First-principles data

Compound & Space group & System & Functional & Remark & Result & experiment \\
\hline
Ga$_{2}$S$_{2}$Te & Cc & uniaxial strain ε = -3% along [100] & DFT-PBEsol & without LO-TO splitting & ω$_{max}$(Γ) 380 1/cm & - \\
Sc$_{2}$MnAuC & P4/mmm & - & AM05 & not the ground state & total magnetic moment per atom 0.46 Bohr magnetons per atom & - \\
Ba2ZnH6 & P-3m1 & - & WC & - & harmonic average of the effective mass of holes over crystal directions 0.504 m0 & - \\
ordered CaMgSi$_{0.5}$Ge$_{0.5}$ & Pmc2$_{1}$ & - & DFT-PBEsol & - & polycrystalline shear modulus in the Voigt-Reuss-Hill approximation 40.25 GPa; E$_{Hill}$ 95.77 GPa; Poisson's ratio from the Hill-averaged bulk and shear moduli 0.190; isotropic aggregate V$_{P}$ 6.103 km/s; aggregate shear-wave velocity V$_{S}$ 3.776 km/s; Debye temperature from elastic constants 439.1 K & - \\
ZnGePAs & I2$_{1}$2$_{1}$2$_{1}$ & - & M06-SX & - & theoretical E$_{g}$ 1.81 eV & - \\
c-boron arsenide & - & - & DFT-r2SCAN & without LO-TO splitting & ω$_{max}$(Γ) 699 1/cm & highest zone-centre phonon = 698 cm⁻¹ (zinc blende, single crystal, 294 K, Raman spectroscopy) \\
Hf$_{2}$Co$_{4}$AgAu & I4/mmm & - & MS-B86bl & - & E$_{form}$ -0.23 eV atom⁻¹ & - \\
ordered In$_{0.5}$Al$_{0.5}$As$_{0.25}$Sb$_{0.75}$ & P3m1 & - & PET-OMAD-S (machine-learned potential) & - & C$_{44}$ 19.95 GPa; Poisson's ratio from the Hill-averaged bulk and shear moduli 0.291; estimated Vickers hardness (empirical correlation) 3.526 GPa; isotropic aggregate V$_{P}$ 3.985 km/s; aggregate shear-wave velocity V$_{S}$ 2.164 km/s; Debye temperature from elastic constants 231.0 K & - \\
LuCuSi & P6$_{3}$/mmc & - & PET-OMAD-S (machine-learned potential) & - & mean atomic volume 16.9 A^3/atom & volume = 17.33 Å³/atom (diffraction) \\
CsNa$_{2}$As & Fm$\bar{3}$m & - & DFT-PBEsol & without LO-TO splitting & ω$_{max}$(Γ) 136 1/cm & - \\
MgHfIrTl & F$\bar{4}$3m & in the unit cell of MgHfIrAl & PBEsol+D3(BJ)-ATM & - & ε$_{s}$ 27.7 & - \\
Ti$_{2}$TaMo$_{2}$ & R$\bar{3}$m & - & EAM (force field) & - & C$_{44}$ 59.71 GPa; Poisson's ratio from the Hill-averaged bulk and shear moduli 0.313; isotropic aggregate V$_{P}$ 5.315 km/s; aggregate shear-wave velocity V$_{S}$ 2.775 km/s; Debye temperature from elastic constants 360.1 K & - \\